- Heusler Ni₂MnSn: DFT (PBE) atomic volume 13.9 A^3/atom [expt.: volume 13.91 Å³/atom (diffraction)]
- RbTe2O6 (Fd-3m): MACE-MPA-0 (machine-learned potential) atomic volume 16.3 A^3/atom
- LaTiO₂S (P4/mmm, No. 123), under 6 GPa pressure: DFT (PBE) atomic volume 14.7 A^3/atom
- TaVS5 (I4mm), at 3 GPa: PET-OMat-S (machine-learned potential) atomic volume 30.1 A^3/atom
- intermetallic Pt₂AgZn (Pmmm, No. 47), (100)-plane biaxial strain: -2%: DFT (PBEsol) atomic volume 14.6 A^3/atom
- In₄TeSeS₂ (Pm, No. 6), (001)-plane biaxial strain: -2.25%: MACE-MPA-0 (machine-learned potential) (remark: doubtful: it relaxed to a cell whose proportions differ from the given one's by over 8%) atomic volume 27.8 A^3/atom
- intermetallic HgSnBi₂ (R3m, No. 160): DFT (PBEsol) atomic volume 37.6 A^3/atom
- Bi₂Se (bismuth selenide) (P-3m1, No. 164), (0001)-plane biaxial strain: +0.5%: GFN1-xTB (tight binding) (remark: doubtful: it relaxed to a cell whose proportions differ from the given one's by over 8%) atomic volume 28.5 A^3/atom
- ordered Ge₀.₉₃₇₅Si₀.₀₆₂₅ (P3m1, No. 156), (0001)-plane biaxial strain: +2.4%: PET-OMAD-S (machine-learned potential) atomic volume 23.4 A^3/atom
- AgZn2InSe4 (I-42m), at 0.5 GPa: MACE-MPA-0+D3(BJ) (machine-learned potential) atomic volume 24.9 A^3/atom
- cubic CsPbCl3 (Pm-3m): r2SCAN+D3(BJ) atomic volume 35.7 A^3/atom [expt.: volume 35.22 Å³/atom (diffraction)]
- PbS₂ (lead sulfide) (I4/mcm, No. 140), (100)-plane biaxial strain: -0.5%: SevenNet-l3i5 (machine-learned potential) atomic volume 24.2 A^3/atom
- Ba3SrNb2O9 (P-3m1), +2% uniaxial strain along [0001]: DFT (PBEsol) atomic volume 15.6 A^3/atom [expt.: unstrained Ba3SrNb2O9 (P63/mmc): volume 16.33 Å³/atom (diffraction)]
- AgScS₂ (silver scandium sulfide) (R3m, No. 160): PET-OMat-S (machine-learned potential) atomic volume 21.1 A^3/atom
- Pb₂ZrTiO₆ (lead zirconium titanium oxide) (P4/mmm, No. 123), under 6 GPa pressure: r2SCAN meta-GGA atomic volume 13.0 A^3/atom
- La₅YO₉ (lanthanum yttrium oxide) (R3, No. 146), (0001)-plane biaxial strain: +2.4%: DFT (PBE) atomic volume 16.4 A^3/atom